chalcopyrite MgSiAs2 (space group I-42d), -2% biaxial strain in the (110) plane by PET-OMat-S+D3(BJ) (machine-learned potential) -> cell volume per atom 23 Å3/atom
K₂VI₃F (space group Immm) by r2SCAN+D3(BJ)-ATM -> cell volume per atom 31 Å3/atom
FeNi2MgN (space group P4/mmm) by DFT-LDA -> cell volume per atom 10 Å3/atom
CaMnCr₄Se₈ (space group F4̄3m) by hybrid DFT (HSE06) -> cell volume per atom 23 Å3/atom
ReMo2Se2Te4 (space group P-6m2) by r2SCAN+rVV10 -> cell volume per atom 25 Å3/atom
Be2ZnHgS4 (space group P-42m), -0.5% biaxial strain in the (001) plane by PET-OMAD-S (machine-learned potential) -> cell volume per atom 18 Å3/atom
CsCl-type CoGa by DFT (r2SCAN) -> cell volume per atom 12 Å3/atom [lab value: volume 11.98 Å³/atom (diffraction)]
CaRh2GaSi (space group I4mm), at 5 GPa by OFR2 -> cell volume per atom 16 Å3/atom
Au2S (space group P21/m) by DFT (PBEsol) -> cell volume per atom 21 Å3/atom [lab value: Au2S (Pn-3m): volume 21.09 Å³/atom (diffraction)]
Li₂ZnGeSe₄ (space group I4̄2m) by DFT (r2SCAN) -> cell volume per atom 23 Å3/atom [lab value: Li2ZnGeSe4 (Pc): volume 23.15 Å³/atom (296 K, diffraction)]
KLuSe₂ (space group P3̄m1) by DFT (PBEsol) -> cell volume per atom 27 Å3/atom
B-type Sc₂O₃ (space group C2/m) by hybrid DFT (HSE06) -> cell volume per atom 11 Å3/atom [lab value: Sc2O3 (Ia-3): volume 11.89 Å³/atom (296 K, diffraction)]
Mg₈Cu₂AlZn (space group P422), +0.5% [001] uniaxial strain by hybrid DFT (HSE06) -> cell volume per atom 19 Å3/atom
VAl (space group Cmmm) by vdW-DF-cx -> cell volume per atom 14 Å3/atom
TaPdSi (space group P6̄2m) by r2SCAN+rVV10 -> cell volume per atom 15 Å3/atom
Rh₅Pb₃ (space group Cmmm) by DFT (r2SCAN) -> cell volume per atom 17 Å3/atom
Zr₃TiTa₄Si₄ (space group I4mm) by PET-OMat-S (machine-learned potential) -> cell volume per atom 18 Å3/atom
GaB2NAs2 (space group P3m1) by DFT (r2SCAN) -> cell volume per atom 13 Å3/atom
CsAgBr₂ (space group R3̄m) by PET-OMAD-S (machine-learned potential) -> cell volume per atom 32 Å3/atom [lab value: CsAgBr2 (Cmcm): volume 33.86 Å³/atom (diffraction)]
SnO (space group Pmn21) by rVV10 -> cell volume per atom 20 Å3/atom [lab value: SnO (P4/nmm): volume 18.13 Å³/atom (296 K, diffraction)]
KIO₃ (space group Pmn2₁) by hybrid DFT (HSE06) -> cell volume per atom 18 Å3/atom [lab value: KIO3 (P1): volume 17.78 Å³/atom (diffraction)]
NaRa₂O₆Br (space group Fm3̄m), under biaxial strain of -0.5% in the (001) plane by DFT (r2SCAN) -> cell volume per atom 15 Å3/atom
Cd₃Sn₃Bi₂AsSb₃ (space group Cm) by HISS -> cell volume per atom 34 Å3/atom
RbAg2RhF6 (space group R-3) by DFT (PBEsol) -> cell volume per atom 16 Å3/atom